DFT results

Compound; Symmetry; System; Theory; Remark; Result; expt.
NbMo2; P-3m1; -; revPBE; -; "DOS near E_F (about ±0.2 eV) 0.554 states/eV per atom; mean Fermi velocity ⟨v_F⟩ 7.209 10⁵ m/s"; -
CsHfBr3; P63/mmc; -; GGA-PBEsol; -; DOS near E_F (about ±0.2 eV) 0.445 states/eV per atom; -
Ta3AlC; Pm-3m; -; revPBE; -; DOS near E_F (about ±0.2 eV) 1.343 states/eV per atom; -
PIrO3; P4mm; under 5 GPa; GGA-PBEsol; -; DOS near E_F (about ±0.2 eV) 0.505 states/eV per atom; -
TaTi3Si4 (tantalum titanium silicide); Pmmm; -; GGA-PBE; -; DOS near E_F (about ±0.2 eV) 0.577 states/eV per atom; -
RhCo intermetallic; Pm-3m; -; GGA-PBE; -; "DOS near E_F (about ±0.2 eV) 1.421 states/eV per atom; mean Fermi velocity ⟨v_F⟩ 3.128 10⁵ m/s; spin polarisation of the electronic states near the Fermi level -74.34 %; maximum site-projected spin moment 2.101 μB; ΔE relative to P-6m2 119.4 meV per atom"; -
TiMoNb3Ru5 intermetallic; Pm; +1% [100] uniaxial strain; GGA-PBE; -; "DOS near E_F (about ±0.2 eV) 0.705 states/eV per atom; strain energy E_s 1.159 meV per atom; σ_uniaxial (tensile > 0) 2.307 GPa"; -
face-centered cubic silver; -; -; SCAN; -; "DOS near E_F (about ±0.2 eV) 0.252 states/eV per atom; mean Fermi velocity ⟨v_F⟩ 14.82 10⁵ m/s"; -
Pd3Al intermetallic; Pm-3m; -; DFT-LDA; -; "DOS near E_F (about ±0.2 eV) 0.785 states/eV per atom; mean Fermi velocity ⟨v_F⟩ 3.617 10⁵ m/s"; -
Cd2SSe; C2/m; -; GGA-PBEsol; doubtful; DOS near E_F (about ±0.2 eV) 0.074 states/eV per atom; -
copper(II) chloride; Pnnm; ε_biax = -3% in the (010) plane; rev-vdW-DF2; -; "DOS near E_F (about ±0.2 eV) 0.477 states/eV per atom; spin polarisation of the electronic states near the Fermi level -10.50 %; maximum site-projected spin moment 0.409 μB; strain energy E_s 8.739 meV per atom; average in-plane stress (σ_xx + σ_yy)/2 (tensile > 0) -1.873 GPa"; unstrained CuCl2 (monoclinic layered, C2/m): ordered moment = 0.5 μB (for Cu, 2 K, neutron powder diffraction)
AgSn2; P6/mmm; -; GGA-PBEsol; -; "DOS near E_F (about ±0.2 eV) 0.421 states/eV per atom; mean Fermi velocity ⟨v_F⟩ 9.588 10⁵ m/s"; -
SrMgCuAs2 (strontium magnesium copper arsenide); P3m1; -; GGA-PBE; -; DOS near E_F (about ±0.2 eV) 0.482 states/eV per atom; -
rutile TaO2; P42/mnm; -; vdW-DF-cx; -; DOS near E_F (about ±0.2 eV) 0.407 states/eV per atom; -
Lu4RuAuAg2 intermetallic; R-3m; -; GGA-PBEsol; -; DOS near E_F (about ±0.2 eV) 0.540 states/eV per atom; -
CoFe intermetallic; Pm-3m; +2% [111] uniaxial strain, lateral dimensions fixed; WC; -; "DOS near E_F (about ±0.2 eV) 0.741 states/eV per atom; spin polarisation of the electronic states near the Fermi level -61.75 %; maximum site-projected spin moment 2.743 μB"; unstrained Fe0.5Co0.5 (B2, Pm-3m): ordered moment = 3 μB (for Fe, ordered alloy, approximate value, polarised neutron diffraction)
1T-tantalum diselenide; -; -; GGA-PBEsol; -; "DOS near E_F (about ±0.2 eV) 0.507 states/eV per atom; mean Fermi velocity ⟨v_F⟩ 5.413 10⁵ m/s"; -
titanium aluminide; C2/m; -; GGA-PBE; -; DOS near E_F (about ±0.2 eV) 0.679 states/eV per atom; -
Na6ZnSb2 (sodium zinc antimonide); C2/m; -; GGA-PBEsol; -; DOS near E_F (about ±0.2 eV) 0.258 states/eV per atom; -
PbHgSeTe; R3m; -; r²SCAN; -; DOS near E_F (about ±0.2 eV) 0.112 states/eV per atom; -
cadmium telluride; P63/mmc; under 1 GPa; WC; -; "DOS near E_F (about ±0.2 eV) 0.217 states/eV per atom; mean Fermi velocity ⟨v_F⟩ 4.969 10⁵ m/s"; -
PdNiGe2 (palladium nickel germanide); P21/m; -; GGA-PBEsol; -; DOS near E_F (about ±0.2 eV) 0.330 states/eV per atom; -
IrNiSi2 (iridium nickel silicide); Pmm2; -; WC; -; "DOS near E_F (about ±0.2 eV) 0.286 states/eV per atom; mean Fermi velocity ⟨v_F⟩ 5.427 10⁵ m/s"; -
WRu2Al intermetallic; P4/mmm; -; GGA-PBE; -; "DOS near E_F (about ±0.2 eV) 0.579 states/eV per atom; mean Fermi velocity ⟨v_F⟩ 4.809 10⁵ m/s"; -
γ-titanium monohydride; P42/mmc; ε_biax = -2.4% in the (001) plane; r²SCAN; doubtful: the k-mesh, or the interpolation on it, may be too coarse; DOS near E_F (about ±0.2 eV) 0.483 states/eV per atom; -
NbMo intermetallic; R-3m; -; GGA-PBEsol; -; "DOS near E_F (about ±0.2 eV) 0.861 states/eV per atom; mean Fermi velocity ⟨v_F⟩ 6.047 10⁵ m/s"; -
AlInMnNi intermetallic; P4/mmm; ε_biax = +3% in the (001) plane, all other strains zero; GGA-PBEsol; -; "DOS near E_F (about ±0.2 eV) 0.580 states/eV per atom; spin polarisation of the electronic states near the Fermi level -1.38 %; maximum site-projected spin moment 2.780 μB; strain energy E_s 18.46 meV per atom; average in-plane stress (σ_xx + σ_yy)/2 (tensile > 0) 6.544 GPa"; -
GaInNAs; P3m1; -; GGA-PBE; -; DOS near E_F (about ±0.2 eV) 0.105 states/eV per atom; -
rock salt niobium monocarbide; -; -; WC; -; "DOS near E_F (about ±0.2 eV) 0.366 states/eV per atom; mean Fermi velocity ⟨v_F⟩ 8.111 10⁵ m/s; Voigt–Reuss–Hill shear modulus 212.6 GPa; E_VRH 522.4 GPa; single-crystal elastic constant C11 708.4 GPa; single-crystal elastic constant C12 126.7 GPa"; shear modulus = 200 GPa (cubic, 293 K), Young's modulus = 580 GPa, C11 = 620 GPa (rock salt, single crystal), C12 = 200 GPa (rock salt, single crystal)
BaSrRu2O6; Amm2; +1.2% biaxial strain in the (001) plane; revTPSS; -; DOS near E_F (about ±0.2 eV) 0.592 states/eV per atom; -
HfZr2Ni3Al3 intermetallic; Amm2; -; GGA-PBE; -; DOS near E_F (about ±0.2 eV) 0.449 states/eV per atom; -
Zr2SSeTe2; P3m1; -; optB88-vdW; doubtful; DOS near E_F (about ±0.2 eV) 0.178 states/eV per atom; -